With r²SCAN+U, we obtain for RhAlGaFeO6 (space group #156) a formation energy of -2.02 eV atom⁻¹.
Calculations on Ca3LaAs3 (space group R3c) with DFT-r2SCAN yield a formation energy of -1.51 eV atom⁻¹.
Calculations on Al6CdCu2Fe5Mg2 (space group #123) with r²SCAN+rVV10 yield a formation energy of -0.16 eV atom⁻¹.
With DFT-r2SCAN, we obtain for V9AgY2S18 (space group #12) a formation energy of -1.30 eV atom⁻¹.
With DFT-r2SCAN, we obtain for Ti4CN (space group #14) a formation energy of -1.11 eV atom⁻¹.
With DFT-r2SCAN, we obtain for PbW3 (space group #123) a formation energy of 0.20 eV atom⁻¹.
Calculations on CaMn2P2 (space group I4/mmm) with r²SCAN+rVV10 yield a formation energy of -0.92 eV atom⁻¹.
Calculations on Cr2Tm2O7 (space group #88) with r²SCAN+U yield a formation energy of -3.01 eV atom⁻¹.
With DFT-r2SCAN, we obtain for CoFeMg2Ge2 (space group #115) a formation energy of -0.17 eV atom⁻¹.
With r²SCAN+rVV10, we obtain for Ni4MgAs3 (space group #44) a formation energy of -0.38 eV atom⁻¹.
With DFT-r2SCAN, we obtain for V2Ti2Sr3NaN8 (space group #99) a formation energy of -1.35 eV atom⁻¹.
With DFT-r2SCAN, we obtain for GaNi (space group #191) a formation energy of -0.40 eV atom⁻¹. Measurements on GaNi (Pm-3m) find a formation enthalpy of -89.81 kJ/mol (powder, 298 K, direct synthesis calorimetry).
Calculations on Mo3O5 (space group #47) with r²SCAN+U yield a formation energy of -1.65 eV atom⁻¹.
Calculations on SiN2O7 (space group #2) with r²SCAN+rVV10 yield a formation energy of -1.03 eV atom⁻¹.
Calculations on Al2Au5SrAs (space group #11) with DFT-r2SCAN yield a formation energy of -0.53 eV atom⁻¹.
Calculations on HfFeNiO5 (space group #33) with r²SCAN+U yield a formation energy of -2.25 eV atom⁻¹.
Calculations on Th4AuAs3 (space group R-3m) with r²SCAN+rVV10 yield a formation energy of -1.32 eV atom⁻¹.
With r²SCAN+rVV10, we obtain for MnSc2HfSe6 (space group R3) a formation energy of -1.57 eV atom⁻¹.
Calculations on Mg3Ba2O5 (space group #71) with DFT-r2SCAN yield a formation energy of -2.82 eV atom⁻¹.
Calculations on SnBe2Ag2S5 (space group #1) with r²SCAN+rVV10 yield a formation energy of -0.63 eV atom⁻¹.
Calculations on ReMoC (space group #186) with DFT-r2SCAN yield a formation energy of 0.01 eV atom⁻¹.
With r²SCAN+rVV10, we obtain for GeIrF8 (space group #152) a formation energy of -2.08 eV atom⁻¹.
With DFT-r2SCAN, we obtain for HfGaAuO3 (space group #61) a formation energy of -2.43 eV atom⁻¹.
With DFT-r2SCAN, we obtain for Si2OI6 (space group #148) a formation energy of -0.81 eV atom⁻¹.